Ga2SbAs [P3m1] (3 + 3 superlattice) was studied in GGA-PBEsol, where its volume equals 25.6 Å³/atom. Within MACE-MPA-0 (machine-learned potential), indium phosphide [P4_2/mnm] is found to have a volume of 28.0 Å³/atom. In the lab, InP (F-43m) shows a volume of 25.03 Å³/atom (diffraction). Within MEAM (force field), CoFeMn2 [C2/m] (2 + 2 superlattice) is found to have a volume of 11.9 Å³/atom. Ce2Co2SiGeH2 [P4mm] (1 + 1 superlattice) was studied in MACE-MPA-0 (machine-learned potential), where its volume equals 14.5 Å³/atom. Ir3Cd3Nb2 [R-3m] (1 + 1 superlattice) was studied in r²SCAN, where its volume equals 16.8 Å³/atom. Within PBEsol+U, zirconium titanate [I-4m2] (1 + 1 superlattice) is found to have a volume of 13.0 Å³/atom. Within GGA-PBEsol, AgRhZr4 [Cmmm] is found to have a volume of 19.5 Å³/atom. Within r²SCAN+rVV10, Ni6SnMn [P4/mmm] (2 + 2 superlattice) is found to have a volume of 11.8 Å³/atom. Zn2RhMn [P4/mmm] was studied in GGA-PBEsol, where its volume equals 13.3 Å³/atom. Within SevenNet-l3i5 (machine-learned potential), hexagonal tungsten mononitride [P-6m2] is found to have a volume of 10.4 Å³/atom. Experimentally, WN (P-6m2) has a volume of 10.23 Å³/atom (diffraction). C15 V2Ta [Fd-3m] was studied in vdW-DF3-opt1, where its volume equals 14.6 Å³/atom. As measured, it has a volume of 15.29 Å³/atom (diffraction). Within SCAN, Heusler AlCo2Nb is found to have a volume of 13.0 Å³/atom. Cs2CAs2 [C2/m] was studied in GGA-PBEsol, where its volume equals 38.4 Å³/atom. Fe6RuIr [P-3m1] (2 + 2 superlattice) was studied in r²SCAN, where its volume equals 10.9 Å³/atom. Within MACE-MPA-0 (machine-learned potential), tetragonal barium titanate is found to have a volume of 13.4 Å³/atom. As measured, BaTiO3 (P4mm) has a volume of 12.86 Å³/atom (diffraction). Al2IrCo [P4/mmm] (3 + 3 superlattice) was studied in GGA-PBEsol, where its volume equals 12.4 Å³/atom.